Calculated properties

## AlB$_3$N$_4$ [Pmm2, No. 25], at 1 GPa
LDA results
volume: 9.4 Å³/atom

## PbInLi$_2$ [Fm-3m, No. 225], +3% biaxial strain parallel to (001)
r²SCAN results
volume: 21.1 Å³/atom

## zinc-blende PbTe
PBEsol results
volume: 46.8 Å³/atom
experiment: PbTe (Fm-3m): volume = 33.73 Å³/atom (diffraction)

## θ-Al$_2$O$_3$ [C2/m, No. 12], +0.5% biaxial strain parallel to (001)
rigid-ion Morse (force field) results
volume: 9.0 Å³/atom
experiment: unstrained Al2O3 (C2/m): volume = 9.37 Å³/atom (diffraction)

## MgAlCH [P4/mmm], +0.75% uniaxial strain along [110]
RPBE results
volume: 10.4 Å³/atom

## Al$_6$PAs$_3$Sb$_2$ [Pmm2, No. 25]
LDA results
volume: 24.0 Å³/atom

## Fe$_2$O$_3$ [R-3c, No. 167], ε_[1-100] = +0.5%, uniaxial
rigid-ion Morse (force field) results
volume: 9.5 Å³/atom
experiment: unstrained Fe2O3 (R-3c): volume = 10.09 Å³/atom (diffraction)

## Mg2Zn3O5 [I-4m2], -1.5% uniaxial strain along [001]
PET-MAD-S 1.6 (machine-learned potential) results
volume: 11.8 Å³/atom

## PbZnSTe [R3m, No. 160]
PET-OMAD-S (machine-learned potential) results
volume: 23.8 Å³/atom

## GaIn$_7$As$_8$ [Pmm2, No. 25]
PET-OMAD-S (machine-learned potential) results
volume: 27.6 Å³/atom

## In$_2$NP [P-6m2, No. 187]
rev-vdW-DF2 results
volume: 24.8 Å³/atom

## BiSbTe3 [P2/m], +3% uniaxial strain along [010]
PBE+D3 results
volume: 34.6 Å³/atom

## MoNbS$_2$Se$_2$ [P3m1, No. 156], -3.6% biaxial strain parallel to (0001)
PBE+D3(BJ) results
volume: 18.1 Å³/atom

## 1T-TiSe$_2$, +2% biaxial strain parallel to (0001)
LDA results
volume: 20.3 Å³/atom
experiment: unstrained TiSe2 (P-3m1): volume = 21.80 Å³/atom (diffraction)

## CrW$_2$Ta$_2$Ti [C2/m, No. 12], ε_[100] = +3.6%, uniaxial
PBEsol results
volume: 16.2 Å³/atom

## Zr$_5$Te$_4$ [I4/m, No. 87]
PBEsol results
volume: 24.3 Å³/atom
experiment: volume = 24.74 Å³/atom (293 K, diffraction)

## Pd$_2$GeSi [Pmma, No. 51]
PET-OMat-S (machine-learned potential) results
volume: 15.3 Å³/atom

## ZnMgO$_2$ [P-4m2, No. 115]
optB88-vdW results
volume: 12.2 Å³/atom

## GaBAsP [R3m, No. 160], ε_[1-100] = -0.75%, uniaxial
rev-vdW-DF2 results
volume: 17.0 Å³/atom

## Ga3Al3As5Sb [P3m1], +1.5% biaxial strain in the (10-10) plane
PBE results
volume: 25.3 Å³/atom

## rock-salt ZrN [Fm-3m]
PET-OMAD-S (machine-learned potential) results
volume: 11.8 Å³/atom
experiment: volume = 11.99 Å³/atom (diffraction)

## BaSrPdO3 [Imm2], at 3 GPa
PBEsol results
volume: 15.6 Å³/atom

## CuTi [P-6m2, No. 187], -2.4% biaxial strain parallel to (0001)
LDA results
volume: 12.7 Å³/atom
experiment: unstrained CuTi (P4/mmm): volume = 14.08 Å³/atom (diffraction)

## CSi2 [P3m1]
r²SCAN results
volume: 12.7 Å³/atom

## IrSrBa$_2$O$_6$ [Fm-3m, No. 225], ε_[001] = -3%, uniaxial
PET-OMat-S (machine-learned potential) results
remark: not the ground state
volume: 15.9 Å³/atom
experiment: unstrained IrSrBa2O6 (R-3m): volume = 15.63 Å³/atom (298 K, diffraction)

## EuNi2Ge2 [I4/mmm], -0.5% uniaxial strain along [110]
PBE results
volume: 17.2 Å³/atom

## PbZn$_4$MnLa$_2$ [Cmcm, No. 63]
PBE results
volume: 22.5 Å³/atom

## SnSeTe [P6$_3$mc, No. 186]
PBE+D3(BJ) results
volume: 27.2 Å³/atom

## Cu6MnO8 [R-3m]
PBE results
volume: 10.3 Å³/atom

## PdRuSi$_4$ [R-3m, No. 166]
PBE results
volume: 16.0 Å³/atom

## Hf2PtNiSi4 [Pm]
PBE results
volume: 16.1 Å³/atom

## rhombohedral Al$_4$C$_3$, +1.5% biaxial strain parallel to (0001)
r²SCAN results
volume: 11.7 Å³/atom
experiment: unstrained Al4C3 (R-3m): volume = 11.42 Å³/atom (diffraction)